Formula & Space group & System & Theory & Remark & Computed energy gap [eV] & lab value \\
\hline
monoclinic MgZnSe$_{2}$ & Cm & - & HSE06@PBE & - & 2.56 & - \\
hexagonal gallium(II) telluride & P6$_{3}$/mmc & nanosheet, 3-layer stack & PBEsol+D3(BJ) & - & 0.49 & GaTe (P63/mmc): smallest direct gap = 1.45 eV (film, optical transmission) \\
tetragonal MgCd$_{4}$S$_{4}$Te & I$\bar{4}$m2 & - & DFT-PBE & - & 0.62 & - \\
SrCa2AsBr3 & P4/mmm & - & GW (G₀W₀@PBE) & - & 2.73 & - \\
orthorhombic CoNiSi$_{4}$ & Pmmn & (100) face, film 7.6 angstroms in thickness & DFT-r2SCAN & - & 0.00 & - \\
CrO3 & Ama2 & - & PBE0 & - & 4.13 & band gap = 2.0 eV \\
tetragonal ZrGeSb & P4/nmm & - & optB86b-vdW & - & 0.00 & - \\
trigonal Sn$_{2}$Si$_{3}$C$_{4}$Ge & P3m1 & (11$\bar{2}$0) face, film 6.9 angstroms in thickness & DFT-PBE & doubtful: the gap is so narrow that the bands may be crossed or inverted & 0.02 & - \\
LiAg2 & P2/m & (001) surface, 6.7 Å film & PBE+D3 & - & 0.00 & - \\
cubic boron antimonide (BSb) & F$\bar{4}$3m & (110) face, film 9.2 angstroms in thickness & RPBE & - & 0.35 & - \\
hexagonal elemental mercury (Hg) & P6$_{3}$/mmc & (11$\bar{2}$0) face, film 21.1 angstroms in thickness & HSE03 & - & 0.00 & bulk Hg (solid, R-3m): band gap = 0 eV (a metal, no gap) \\
PbFCl-type BaFI & - & - & DFT-PBE & - & 4.30 & - \\
half-Heusler TiPtGe & - & (110) face, film 4.2 angstroms in thickness & DFT-PBE & doubtful: the gap is so narrow that the bands may be crossed or inverted & 0.13 & - \\
orthorhombic In$_{2}$GaN$_{3}$ & Cmc2$_{1}$ & (100) face, film 10.4 angstroms in thickness & PBE0@PBE & - & 1.92 & - \\
BN & F-43m & - & PBE0 & - & 6.54 & band gap = 6.36 eV (cubic, indirect) \\
rhombohedral CdHgS$_{2}$ & R3m & (11$\bar{2}$0) face, film 6.3 angstroms in thickness & PBE0@PBE & - & 2.81 & - \\
orthorhombic HfZrNbN$_{3}$ & Imm2 & - & DFT-r2SCAN & - & 0.00 & - \\
alpha-germanium monotelluride & - & (11$\bar{2}$0) face, film 10.4 angstroms in thickness & HSE06@PBE & - & 0.80 & bulk GeTe (R3m): optical gap = 0.5 eV \\
zinc-blende GaAs & F-43m & - & DFT (LDA) & - & 0.26 & band gap = 1.42 eV (zincblende, 298 K) \\
tetragonal LiBeAs & P4/nmm & (001) face, film 6.1 angstroms in thickness & PBE0@PBE & - & 2.57 & - \\
BAl3N4 & Pm & - & HSE06@PBE & - & 5.25 & - \\
tetragonal tantalum tetratelluride (TaTe$_{4}$) & P4/mcc & (100) face, film 19.8 angstroms in thickness & DFT-PBE & - & 0.00 & bulk TaTe4 (P4/mcc): band gap = 0 eV (metallic, no gap) \\
In2TeSe & Cm & - & HSE06@PBE & - & 0.83 & - \\
YTaBr3Cl5 & P1 & - & HSE06@PBE & - & 2.77 & - \\
tetragonal RbKLa$_{2}$Mg$_{4}$O$_{8}$ & I4/mmm & - & DFT-PBEsol & - & 0.96 & - \\
cubic Al$_{3}$GaP$_{4}$ & P$\bar{4}$3m & - & HSE06@PBE & - & 2.32 & - \\
orthorhombic In$_{2}$BAs$_{3}$ & Imm2 & (100) face, film 9.8 angstroms in thickness & PW91 & - & 0.77 & - \\
ReCoP & Pnma & (010) surface, 7.6 Å film & DFT-PBE & - & 0.00 & - \\
Cd2AsBr(11-20) & P3m1 & 4.2-Å-thick slab & DFT-PBEsol & - & 1.11 & - \\
rutile CrO2 & P42/mnm & (100) surface, 11.1 Å film & DFT-PBE & - & 0.00 & - \\
chalcopyrite CdGeAs2 & I-42d & (110) surface, 4.2 Å film & HSEsol & - & 1.51 & bulk CdGeAs2 (I-42d): band gap = 0.57 eV \\
orthorhombic Cu$_{3}$BrI$_{2}$ & Imm2 & (100) face, film 6.3 angstroms in thickness & DFT-HSE06 & - & 2.23 & - \\